{"compound": "ordered Cu2Zn0.5Cd0.5AlTe4", "space_group": "Amm2", "system": "+1% equibiaxial strain in (001), other strain components zero", "method": "r2SCAN", "mean density of states in a window of roughly ±0.4 eV centred on E_F [states/eV per atom]": 0.489, "ΔE vs. the undeformed cell [meV atom⁻¹]": 1.908, "average in-plane normal stress (+ tensile, − compressive) [GPa]": 1.069}
{"compound": "Hf3Ge2", "space_group": "P4/mbm", "system": "-3.6% equibiaxial strain in (001), other strain components zero", "measured": "unstrained Hf3Ge2 (P4/mbm): band gap 0 eV (metallic, no gap)", "method": "HSE06", "computed E_gap [eV]": 0.00}
{"compound": "Ru3Ni", "space_group": "Pmm2", "system": "-0.75% (001) biaxial strain", "method": "r2SCAN", "lattice constant a [Å]": 2.674, "lattice parameter b [Å]": 4.149, "lattice parameter c [Å]": 4.605, "ρ [g/cm3]": 11.76, "mean NN distance [Å]": 2.569, "shortest bond length from Ni to its first coordination sphere [Å]": 2.551}
{"compound": "C26H12F2N2O4", "space_group": "P21/c", "system": "at 1 GPa", "method": "HISS", "computed lowest direct bandgap [eV]": 2.613}
{"compound": "Cs2RbKCd4P4", "space_group": "C2/m", "system": "+2% biaxial strain in the (010) plane, other dimensions held", "method": "PBEsol", "ΔE vs. the undeformed cell [meV atom⁻¹]": 4.759, "average in-plane normal stress (+ tensile, − compressive) [GPa]": 1.359}
{"compound": "RbKTiCl6", "space_group": "I-4", "method": "LAK", "remark": "doubtful", "effective mass of electrons [m_e]": 2.58}
{"compound": "CoRuP2", "space_group": "P21/m", "system": "-0.5% uniaxial strain along [010]", "method": "PBEsol", "average volume per atom [Å³/atom]": 12.3}
{"compound": "FeRh4Zn2Sn", "space_group": "P4/mmm", "method": "MACE-MPA-0 (machine-learned potential)", "incompressibility [GPa]": 179}
{"compound": "EuZn", "space_group": "Pnma", "method": "HSE12s", "computed E_gap [eV]": 0.00}
{"compound": "TiAuNiGa", "space_group": "F-43m", "system": "with the lattice vectors of TiPdNiGa", "method": "r2SCAN", "mean density of states in a window of roughly ±0.2 eV centred on E_F [states/eV per atom]": 0.543, "mean Fermi velocity ⟨v_F⟩ [10⁵ m/s]": 4.311, "largest local magnetic moment (spin contribution) [μ_B]": 0.000}
{"compound": "RhCo4Ga5", "space_group": "P4/mmm", "method": "BEEF-vdW", "mean density of states in a window of roughly ±0.2 eV centred on E_F [states/eV per atom]": 0.484, "spin polarization P close to the Fermi level [%]": 31.56, "largest local magnetic moment (spin contribution) [μ_B]": 0.278}
{"compound": "Ti2Pd2Co2ZnAl", "space_group": "P-4m2", "method": "WC", "mean density of states in a window of roughly ±0.2 eV centred on E_F [states/eV per atom]": 0.503}
{"compound": "Na5HF4", "space_group": "C2/m", "method": "HSE06+BSE", "binding energy of the lowest zero-momentum exciton [eV]": 1.920, "excitation energy of the lowest-lying bright excitonic state [eV]": 4.741, "index of refraction at 589 nm (excitons included)": 1.524}
{"compound": "UZn2P2O10", "space_group": "C2/m", "method": "PBEsol", "softest optical mode frequency at q = 0 (negative if unstable) [1/cm]": 60.74}
{"compound": "Hf3TaC4", "space_group": "Pm-3m", "method": "TPSS", "average volume per atom [Å³/atom]": 12.1}
{"compound": "Y2P", "space_group": "P4/nmm", "method": "SCAN", "mean density of states in a window of roughly ±0.2 eV centred on E_F [states/eV per atom]": 0.644}